Computed values

rev-vdW-DF2 predicts that Ge1 Se1 [Pmma, orthorhombic] has an E_form of -0.13 eV per atom. In experiments on Ge1 Se1 (Pnma), the formation enthalpy is -50.3 kJ/mol (298.15 K).

r²SCAN predicts that Y3Sc2Al2N7 [I4/mmm] has an E_form of -1.67 eV per atom.

SevenNet-0 (machine-learned potential) predicts that C5 Nb6 S1 [P-31m, trigonal] has an E_form of -0.47 eV per atom.

r²SCAN predicts that TiGeSi2O8 [Pm] has an E_form of -2.72 eV per atom.

optB88-vdW predicts that Ir7 La3 Pd2 [R-3m, rhombohedral] (remark: doubtful: it includes the strain energy of another functional's geometry) has an E_form of -0.63 eV per atom.

r²SCAN gives Al5 Ru1 Sc1 [P4/mmm, tetragonal] an E_form of -0.57 eV per atom.

r²SCAN predicts that Cr3 In4 Mn4 Mo4 W1 [P-43m, cubic] (remark: doubtful) has an E_form of 0.19 eV per atom.

HSE06 gives Mo1 Se3 Te1 Ti1 [Cm, monoclinic] (remark: doubtful: it includes the strain energy of another functional's geometry) an E_form of -0.72 eV per atom.

HSE06 predicts that Mn1 P1 Pt1 [P4/nmm, tetragonal] (remark: doubtful: it includes the strain energy of another functional's geometry) has an E_form of -0.24 eV per atom.

GGA-PBEsol predicts that Fe1 Mg1 Pd6 [I4mm, tetragonal] has an E_form of -0.27 eV per atom.

LDA predicts that AuCuIn [P-6m2] (remark: doubtful: it includes the strain energy of another functional's geometry) has an E_form of 0.01 eV per atom.

PET-OMat-S (machine-learned potential) predicts that Nb2 Pt1 Te6 [C2/m, monoclinic] (remark: doubtful: it includes the strain energy of another functional's geometry) has an E_form of -0.42 eV per atom.

PET-OMAD-S (machine-learned potential) predicts that ZnCu2In2S5 [P1] has an E_form of -0.55 eV per atom.

GGA-PBEsol predicts that Pb1 U1 [P4/mmm, tetragonal] has an E_form of 0.45 eV per atom. Experiment gives Pb1 U1 (phase not stated) a formation enthalpy of -0.195 eV/atom (298 K).

HSE06 gives Mg2SiS4 [P-3m1] an E_form of -1.21 eV per atom.

SCAN gives F6 Hf1 Mg1 [P-31c, trigonal] (remark: doubtful: it includes the strain energy of another functional's geometry) an E_form of -4.03 eV per atom.

vdW-DF3-opt1 gives Al3 B5 N5 P3 [P3m1, trigonal] (remark: doubtful: it includes the strain energy of another functional's geometry) an E_form of -0.33 eV per atom.

GGA-PBEsol predicts that Fe8 Ga1 P4 [I4/m, tetragonal] has an E_form of -0.36 eV per atom.

GGA-PBEsol gives Au2 Cu1 Sb1 [P4/mmm, tetragonal] an E_form of 0.06 eV per atom.

MS-B86bl gives Co3CuIn4 [P3m1] (remark: doubtful: it includes the strain energy of another functional's geometry) an E_form of 0.31 eV per atom.

GGA-PBEsol predicts that Rh2Cu4Al9 [P-3m1] has an E_form of -0.46 eV per atom.

WC gives La1 Li1 Se2 [R-3m, rhombohedral] an E_form of -1.72 eV per atom.

r²SCAN predicts that Mo2 Si2 Ti1 Zr1 [Pmn2_1, orthorhombic] has an E_form of -0.70 eV per atom.

HSE06 predicts that Cu1 Te2 Y1 [C2/m, monoclinic] has an E_form of -1.15 eV per atom.

LDA predicts that HfNbGaC [Pm] (remark: doubtful: it includes the strain energy of another functional's geometry) has an E_form of -0.72 eV per atom.

LDA predicts that Al2 Co1 Mn1 Ni2 Ti2 [P-4m2, tetragonal] (remark: doubtful: it includes the strain energy of another functional's geometry) has an E_form of -0.58 eV per atom.

r²SCAN predicts that ordered Zr0.2Ti0.8Se2 [P-3m1, trigonal] (remark: doubtful: it includes the strain energy of another functional's geometry) has an E_form of -1.34 eV per atom.

MACE-MPA-0 (machine-learned potential) gives Ni3 Sn4 [C2/m, monoclinic] an E_form of -0.24 eV per atom. As measured, it has a formation enthalpy of -168 kJ/mol.

SevenNet-0 (machine-learned potential) gives Ag1 Se2 Y1 [R-3m, rhombohedral] an E_form of -1.19 eV per atom.

MACE-MPA-0+D3(BJ) (machine-learned potential) predicts that La2In2O4I3Br [I4mm] has an E_form of -2.13 eV per atom.

MACE-MPA-0 (machine-learned potential) gives Cr8 Hf2 Ta1 V1 [P-4m2, tetragonal] an E_form of -0.07 eV per atom.

WC gives Mg2HgSe2Te [Cmc21] (remark: doubtful: it includes the strain energy of another functional's geometry) an E_form of -0.83 eV per atom.